DFT results

[r2SCAN+rVV10] LiCuAl2Te4 [No. 82]: volume = 28 Å3/atom
[r2SCAN+rVV10] RuPd3P5 [C2/c]: volume = 16 Å3/atom
[r2SCAN+rVV10] SiTeS4 [No. 140]: volume = 24 Å3/atom
[SCAN] Na3MoN3 [No. 7]: volume = 15 Å3/atom
[DFT-r2SCAN] Sr2RuIO6 [Pmn21]: volume = 17 Å3/atom
[DFT-r2SCAN] Sr3La2As4 [No. 12]: volume = 32 Å3/atom
[DFT-r2SCAN] LaSn2 [No. 65], no spin: volume = 30 Å3/atom
[DFT-r2SCAN] Pb4Zr3TiO12 [I4mm]: volume = 14 Å3/atom
[r2SCAN+rVV10] ordered ZnSb0.5As0.5 [No. 19]: volume = 22 Å3/atom
[DFT-r2SCAN] Ca2La2O5 [No. 12]: volume = 16 Å3/atom
[DFT-r2SCAN] Ba2SnMo2N4 [No. 2]: volume = 21 Å3/atom
[r2SCAN+rVV10] MgC [No. 28]: volume = 16 Å3/atom
[r2SCAN+U+rVV10] VSbO4Se [No. 1]: volume = 14 Å3/atom
[r2SCAN+rVV10] AsTeO4Br [P-1]: volume = 17 Å3/atom
[DFT-r2SCAN] HgGeSb2 [No. 122]: volume = 32 Å3/atom
[DFT-r2SCAN] Ru2WO6 [No. 113]: volume = 11 Å3/atom
[DFT-r2SCAN] La2ZnO4 [I4/mmm]: volume = 15 Å3/atom
[DFT-r2SCAN] V3W5Cu2 [R-3m]: volume = 15 Å3/atom
[r2SCAN+rVV10] Sn3S5 [No. 11]: volume = 24 Å3/atom
[DFT-r2SCAN] Nb3Fe2Pd [Fd-3m]: volume = 16 Å3/atom
[r2SCAN+rVV10] BaB2C4 [Cmcm]: volume = 13 Å3/atom
[r2SCAN+rVV10] rock-salt AlSb [Fm-3m], no spin: volume = 23 Å3/atom [observed: AlSb (F-43m): volume 28.86 Å³/atom (diffraction)]
[DFT-r2SCAN] Li12La3As7 [No. 1]: volume = 19 Å3/atom
[DFT-r2SCAN] Sr5C2Te [Cm]: volume = 38 Å3/atom